Simulation summary

Na2KGd3S6 (C2/m) by SevenNet-0 (machine-learned potential) -> formation energy per atom -1.85 eV per atom
Mg3BeSeTe3 (Cm) by PET-OMAD-S (machine-learned potential) -> G_H 12.96 GPa, Hill Young's modulus E_H 35.19 GPa, Poisson's ratio from the Hill-averaged bulk and shear moduli 0.357, longitudinal acoustic velocity (polycrystalline average) 3.833 km s⁻¹, polycrystalline transverse sound velocity 1.807 km s⁻¹, θ_D^el 198.4 K
Cu2LaSrAs2 (P-3m1) by SCAN (remark: doubtful: it includes the strain energy of another functional's geometry) -> formation energy per atom -0.98 eV per atom
FeCs2F5 (P4/mmm) by HISS -> computed bandgap energy 6.10 eV
Pd2Ti (I4/mmm), [100] axis strained uniaxially by +3% by PET-OMAD-S (machine-learned potential) -> frequency of the lowest Γ-point optical mode (negative values denote imaginary frequencies) 135.9 cm⁻¹
Li3PSe4 (P-43m) by r²SCAN -> effective mass of electrons 0.72 m0
PdCs2H6 (Fm-3m) by PET-OMAD-S (machine-learned potential) -> frequency of the lowest Γ-point optical mode (negative values denote imaginary frequencies) 57.79 cm⁻¹
SnO2 (Pbca), (001) plane strained biaxially by +1.5% by optPBE-vdW -> computed bandgap energy 0.36 eV [expt.: unstrained SnO2 (P42/mnm): band gap = 3.3 eV (powder, diffuse-reflectance absorption edge)]
ScLaNa2SeS3 (Pm), (010) plane strained biaxially by +2% by optB86b-vdW -> elastic strain energy 4.843 meV atom⁻¹, direction-averaged in-plane stress σ_ip (positive for tension) 1.747 GPa
Ga4As3P (Cm) by PBEsol -> bulk elastic modulus 73 GPa
Pb2BiNbO6 (C2/m) by MACE-MPA-0 (machine-learned potential) -> frequency of the lowest Γ-point optical mode (negative values denote imaginary frequencies) -45.17 cm⁻¹
Sn2ZnMg3O8 (R-3m) by PBEsol -> mean atomic volume 11.4 A^3/atom
CsKH2I4 (I422) by LDA -> harmonic average of the effective mass of holes over crystal directions 0.842 m0
Cs2InCl5 (I4mm) by HSE06 -> effective mass of electrons 0.61 m0
GaInN2 (P3m1), [0001] axis strained uniaxially by -2% by PET-OMAD-S (machine-learned potential) -> mean atomic volume 13.3 A^3/atom
CaMg2BN3 (P63/mmc), (0001) plane strained biaxially by -1.5% by HSE06 -> computed minimum direct band gap 2.081 eV, elastic strain energy 3.938 meV atom⁻¹, direction-averaged in-plane stress σ_ip (positive for tension) -3.036 GPa
La3Tl3S3TeSe2 (Cm) by r2SCAN+rVV10 -> mean atomic volume 31.2 A^3/atom
AlAu4Ti (Cmmm) by EAM (force field) -> mean atomic volume 17.7 A^3/atom
AsScSeTe2 (R-3m) by optPBE-vdW -> formation energy per atom -0.71 eV per atom
CdCu2GeS2Se2 (Fmm2) by CAM-B3LYP -> mean atomic volume 22.0 A^3/atom
NbTaZr2Ge2 (Immm), (001) plane strained biaxially by +3% by PET-OMat-S (machine-learned potential) -> elastic strain energy 27.96 meV atom⁻¹, direction-averaged in-plane stress σ_ip (positive for tension) 7.433 GPa
SnCuSb (P3m1) by SCAN+rVV10 -> DOS within ~0.2 eV of E_F 0.396 states/eV per atom, Fermi-surface average of v_F 10.90 10⁵ m/s
MoAlB4 (P6/mmm) by LDA -> DOS within ~0.2 eV of E_F 0.371 states/eV per atom
wurtzite MgSe, +3.6% biaxial strain in (11-20), no Poisson relaxation by PET-OMat-S (machine-learned potential) -> elastic strain energy 20.39 meV atom⁻¹, direction-averaged in-plane stress σ_ip (positive for tension) 3.149 GPa